Simulation summary

Calculations on anatase TiO2 (I41/amd, No. 141) with vdW-DF2 yield a mean atomic volume of 12.2 A^3/atom. Experimentally, TiO2 (I41/amd) has a volume of 11.36 Å³/atom (diffraction).
Calculations on Co3Ni3PdZn (P4mm, No. 99) (biaxially strained by -0.5% in the (110) plane) with CHGNet 0.3.0 (machine-learned potential) yield a mean atomic volume of 11.8 A^3/atom.